Compound  Space group  Case  Theory  Calculated band gap [eV]  lab value
γ-cuprous iodide  F-43m  -  PBEsol+SOC  1.00  band gap = 2.95 eV (sphalerite, 298 K, direct)
Ca<sub>2</sub>PCl  R-3m  -  HSE06@PBE  2.32  -
ordered Si<sub>0.5</sub>Ge<sub>0.25</sub>Sn<sub>0.25</sub>  R3m  at 2 GPa  HSE  0.45  -
NbAl<sub>5</sub>  R-3c  -  MS1  0.00  -
CsIn<sub>3</sub>Br<sub>4</sub>  Cmmm  -  DD-RSH-CAM  3.00  -
Ru<sub>3</sub>NiAl<sub>4</sub>  Pmmm  -  HSE  0.00  -
V<sub>6</sub>AlSb  Pm-3  -  HSE  0.00  -
GaAl<sub>2</sub>As<sub>2</sub>Bi  Cm  on the lattice of GaAl2As2Sb  GGA-PBEsol  0.26  -
Zn4TeSe3  Pm-3m  -  WC  0.00  -
SrCa4O5  C2/m  +1.6% biaxial strain in the (001) plane, other dimensions held  r²SCAN  4.04  -
NiSi (nickel monosilicide)  P2<sub>1</sub>3  on the lattice of NiGe  PBEsol+DMFT  0.00  unstrained NiSi (Pnma): band gap = 0 eV (a metal, no gap)
MoPt  P4/mmm  -  optB88-vdW  0.00  -
ordered BaS<sub>0.5</sub>Te<sub>0.5</sub>  P4/mmm  -  DD-PBE0  2.79  -
Mg<sub>6</sub>Cu<sub>2</sub>Pd  P-3m1  -  GGA-PBEsol  0.00  -
La<sub>2</sub>ZnNiSb<sub>2</sub>  P-6m2  -  HSE  0.00  -
Hf<sub>2</sub>NbAl  P4/mmm  -  HISS  0.00  -
CdInGaSe2Te2  C2  at 4 GPa  HSEsol  1.85  -
SrZn<sub>2</sub>O<sub>3</sub>  Cmmm  -  PBEsol+SOC  0.34  -
Li<sub>2</sub>H<sub>4</sub>O<sub>2</sub>BrI  Pmm2  -  DD-RSH-CAM  6.49  -
MoPd<sub>2</sub>Au<sub>2</sub>  P-3m1  -  GW (G0W0@PBEsol)  0.00  -
AgAl<sub>2</sub>B<sub>6</sub>  P6/mmm  -  HSE  0.00  -
Ce<sub>3</sub>AlN  Pm-3m  -  HISS  0.00  -
ZrTaSi  I4/mmm  -  HSE  0.00  -
Ru4NiRh3P4  P-43m  -  HSEsol  0.00  -
Tl<sub>2</sub>MnCl<sub>5</sub>Br  I4mm  on the lattice of Cs2MnCl5Br  r²SCAN  1.13  -
CsRhTe<sub>2</sub>  R-3m  -  HSE  1.17  -
MoCo<sub>2</sub>B<sub>4</sub>  Immm  -  HSE  0.00  -
Cl<sub>3</sub>F  Cmc2<sub>1</sub>  at 4 GPa  HSE06+D3  3.93  -
MoCoNi<sub>2</sub>Al<sub>2</sub>  I4/mmm  -  r²SCAN  0.00  -
ordered Al<sub>0.5</sub>In<sub>0.5</sub>SiS<sub>3</sub>  Cm  -  HISS  2.26  -
WO2F2  Cmcm  -  HSEsol  4.14  -
MgLu<sub>2</sub>N  P6<sub>3</sub>/mmc  -  HSE  0.00  -